Simulation summary

According to PBE+D3(BJ), Sb substituting for Si in Hg2SiO4 [Fddd] (1 in 4) (remark: doubtful) has a total spin moment ms of the cell of 0.153 μB and a maximum local spin moment of 0.010 μB.
According to SevenNet-0+D3(BJ) (machine-learned potential), a neutral Se-on-W antisite defect (SeW) (next to 6 S) in W2Mo2S7Se [Cm, no. 8] (24-atom simulation cell, with respect to the elemental phases) has an E_f of 4.24 eV.
According to rVV10, substitutional P on the C site (PC) in B1 ZrC (substituted fraction x = 1/16) has a D(E) averaged from about 0.4 eV below to about 0.4 eV above EF of 0.175 states/eV per atom.
According to GGA-PBE, Ge substituting for Ga in wurtzite GaAs [P63mc] (1 in 24) (remark: doubtful: it includes the strain energy of another functional's geometry) has a substitution energy E_sub of 1.18 eV.
According to r²SCAN, Sn4Si4C5Ge3 [Pm, no. 6] has an a-axis lattice constant of 6.364 Å, a unit-cell edge length b of 3.533 Å, a c-axis length of 12.09 Å, a ρ_calc of 5.287 g/cm³, a ⟨dNN⟩ of 2.080 Å and a β angle of the conventional unit cell of 90.00 degrees.
According to GGA-PBEsol, a 2D slab of Sn2GeSe6 has an ionisation energy of 5.78 eV.
At the r²SCAN level, orthorhombic tridymite (SiO2) [C2221] shows a volume per atom of 14.9 Å³ per atom. In the lab, it shows a volume of 15.08 Å³/atom (diffraction).
According to vdW-DF-cx, the Mo-Sn compound MoSn2 [P6222, no. 180] (remark: doubtful: it includes the strain energy of another functional's geometry) has a formation energy of 0.19 eV atom⁻¹.
At the r²SCAN level, Al substituting for Sn in A15 Nb3Sn [Pm-3n] (1 in 8) shows a D(E) averaged from about 0.4 eV below to about 0.4 eV above EF of 1.111 states/eV per atom.
According to GGA-PBE, HfGeO4 [P2/c, no. 13] has a ρ_calc of 6.986 g/cm³, a ⟨dNN⟩ of 1.931 Å, an a-axis lattice constant of 5.457 Å, a unit-cell edge length b of 5.475 Å, a c-axis length of 5.698 Å and a β angle of the conventional unit cell of 118.4 degrees.
According to PW91, substitutional O on the N site (ON) (next to 1 Al and 4 Sc) in scandium aluminum nitride ScAl2N3 [P-3m1, no. 164] (substituted fraction x = 1/18) (remark: doubtful: the moment doesn't fit the electron count, so bands are partly filled on this k-mesh) has a total spin moment ms of the cell of 0.751 μB and a maximum local spin moment of 0.087 μB.
At the GGA-PBEsol level, a neutral Si-on-C antisite (next to 1 Ge and 3 Si) in GeSiC [P3m1] (24-atom cell, from the pure elements) (remark: doubtful) shows an E_f of 0.98 eV.
At the GGA-PBE level, the indium gallium arsenide In5GaAs6 [Cm, no. 8] shows a K0 of 50 GPa.
At the PBE+D3(BJ) level, a 2D slab of BiSb3Te6 [Pm, no. 6] (layer count 2) shows an E_vac − E_CBM of 4.30 eV.
At the GGA-PBEsol level, the (010) surface of LaTaO4 [C2/c] (11.4 Å film) shows an ionisation energy of 6.88 eV.
At the GGA-PBE level, a neutral vacant Zn site (VZn) (site 2 of 3) in γ-brass Co2Zn11 (26-atom supercell) shows a D(E) averaged from about 0.4 eV below to about 0.4 eV above EF of 0.480 states/eV per atom, an electron spin polarization in an energy window around EF of -16.52 %, a total spin moment ms of the cell of 1.624 μB and a maximum local spin moment of 0.448 μB.
At the LDA+U level, Cd substituting for Li in antifluorite Li2S [Fm-3m] (1 in 32) shows a total spin moment ms of the cell of 0.997 μB and a maximum local spin moment of 0.206 μB.
According to GGA-PBE, the (11-20) facet of niobium vanadium nitride NbVN2 [P-6m2, no. 187] (4.3 Å slab) has a ⟨dNN⟩ of 2.008 Å, a separation of the film's two opposite outermost atomic planes of 2.828 Å and a shortest interatomic distance of 1.929 Å.
According to r²SCAN+D3(BJ), a neutral Zn interstitial in ZnSe [I-4m2] (under +1.2% of biaxial strain in the (001) plane, 32-atom cell, Se-rich) (remark: doubtful: it includes the strain energy of another functional's geometry) has an E_f of 4.77 eV.
At the GGA-PBEsol level, the Zn5S3SeTe (1 0 0) surface [Imm2, no. 44] (7.9 Å slab) shows a calculated band gap Eg of 1.50 eV.
According to PW91, substitutional Al on the Zn site (AlZn) in lead zinc oxide PbZnO2 [P4/nmm, no. 129] (with 12.5% aluminum and +2% equibiaxial strain parallel to (001) in the ordered crystal's frame) has a calculated largest energy gap near the Fermi level of 0.477 eV and a calculated E_LUMO − E_HOMO of 0.000 eV.
According to revPBE, the (1 1 0) facet of Ba-In-Bi compound Ba2InBi [Amm2, no. 38] (3.6 Å slab) has a vacuum work function of 2.35 eV.
At the GGA-PBE level, substitutional Sc on the Ti site (ScTi) (site 1 of 2) in barium strontium titanium oxide BaSrTi2O6 [Cm, no. 8] (substituted fraction x = 1/6) (remark: doubtful: it includes the strain energy of another functional's geometry) shows a substitution energy E_sub of 1.14 eV.
According to DFT-LDA, the hafnium titanium nitride HfTiN2 [P4/mmm, no. 123] has a D(E) averaged from about 0.2 eV below to about 0.2 eV above EF of 0.410 states/eV per atom and a Fermi-surface average of vF of 7.407 10⁵ m/s.